First-principles data

MgV2O4 (R3m, #160) by PBEsol → density of states within about 0.4 eV of the Fermi energy 0.541 states/eV per atom, spin polarization near the Fermi level 80.97 %, largest local magnetic moment (spin contribution) 1.577 μ_B; vs experimental value: MgV2O4 (tetragonally distorted spinel, I-4m2): ordered moment = 0.47 μB (for V, neutron diffraction)
WPt3(0001) surface (P6_3/mmc, #194), 9.2 Å thick film by HSE06 (remark: doubtful: it includes the strain energy of another functional's geometry) → surface energy γ 1.97 J/m²